## Fe3GaCd2 intermetallic [P4/mmm], at the lattice parameters of Fe3GaAl2
r²SCAN results
remark: doubtful: it relaxed to a cell whose proportions differ from the given one's by over 8%
electronic DOS in a window of about ±0.2 eV centered on the Fermi energy: 0.652 states/eV per atom
spin polarisation of the electronic states near the Fermi level: -48.38 %
largest single-site spin moment (m_max): 2.689 Bohr magnetons
orbital contribution to the magnetic moment of the most magnetic element: 0.068 Bohr magnetons

## L10 CoPt [P4/mmm]
GGA-PBEsol results
electronic DOS in a window of about ±0.2 eV centered on the Fermi energy: 1.088 states/eV per atom
⟨vF⟩: 3.858 10⁵ m/s
spin polarisation of the electronic states near the Fermi level: -62.04 %
largest single-site spin moment (m_max): 1.835 Bohr magnetons
measured: ordered moment = 1.7 μB (for Co, on a powder)

## CoPt3 intermetallic [P4/nmm]
PBEsol+SOC results
electronic DOS in a window of about ±0.2 eV centered on the Fermi energy: 1.329 states/eV per atom
largest single-site spin moment (m_max): 1.792 Bohr magnetons
highest atom-resolved orbital moment mL in absolute value: 0.059 Bohr magnetons
measured: CoPt3 (L1_2 ordered, Pm-3m): ordered moment = 1.64 μB (for Co, bulk, chemically ordered, polarized neutron scattering)

## RuNiCu intermetallic [Imm2]
r²SCAN results
electronic DOS in a window of about ±0.2 eV centered on the Fermi energy: 1.391 states/eV per atom
⟨vF⟩: 2.130 10⁵ m/s

## TiNb3C2P2 [P3m1]
HSE12s+SOC results
electronic DOS in a window of about ±0.2 eV centered on the Fermi energy: 0.227 states/eV per atom

## PdLi8 [I4/mmm]
SG4 results
electronic DOS in a window of about ±0.2 eV centered on the Fermi energy: 0.394 states/eV per atom

## CoCu intermetallic [P-3m1], at a pressure of 10 GPa
SCAN+rVV10 results
electronic DOS in a window of about ±0.2 eV centered on the Fermi energy: 0.581 states/eV per atom
spin polarisation of the electronic states near the Fermi level: -53.96 %
largest single-site spin moment (m_max): 1.823 Bohr magnetons

## Zr4C3 [R-3m]
rVV10 results
electronic DOS in a window of about ±0.2 eV centered on the Fermi energy: 0.359 states/eV per atom

## SnZrSe2Te2 [Cm], under biaxial strain of -3.6% in the (100) plane
LDA results
electronic DOS in a window of about ±0.2 eV centered on the Fermi energy: 0.267 states/eV per atom

## hafnium magnesium silicide (Hf2MgSi2) [Immm]
r²SCAN results
electronic DOS in a window of about ±0.2 eV centered on the Fermi energy: 0.278 states/eV per atom

## TaRhCoZn intermetallic [I-4m2]
BLYP results
electronic DOS in a window of about ±0.2 eV centered on the Fermi energy: 0.374 states/eV per atom
⟨vF⟩: 5.054 10⁵ m/s

## rhodium telluride (Rh3Te4) [C2/m]
LDA results
electronic DOS in a window of about ±0.2 eV centered on the Fermi energy: 0.559 states/eV per atom

## 3R-NbS2 [R3m]
GFN1-xTB (tight binding) results
remark: doubtful: it relaxed to a cell whose proportions differ from the given one's by over 8%
electronic DOS in a window of about ±0.2 eV centered on the Fermi energy: 1.407 states/eV per atom
⟨vF⟩: 1.155 10⁵ m/s
elastic modulus C11: 105.9 GPa
elastic modulus C12: 40.82 GPa
elastic modulus C13: 22.41 GPa
elastic modulus C33: 159.5 GPa

## La2Cu2AlInGa4 [Pmm2], under biaxial strain of +0.75% in the (100) plane
mBEEF results
remark: doubtful: the cell isn't fully relaxed
electronic DOS in a window of about ±0.2 eV centered on the Fermi energy: 0.278 states/eV per atom
strain energy: 1.704 meV per atom
half-trace of the in-plane stress tensor (compression negative): 1.348 GPa

## iridium antimonide (IrSb2) [Fm-3m]
OFR2 results
electronic DOS in a window of about ±0.2 eV centered on the Fermi energy: 0.467 states/eV per atom
⟨vF⟩: 7.117 10⁵ m/s

## scandium niobium antimonide (Sc2NbSb) [P4/mmm]
GGA-PBEsol results
electronic DOS in a window of about ±0.2 eV centered on the Fermi energy: 1.156 states/eV per atom
⟨vF⟩: 3.027 10⁵ m/s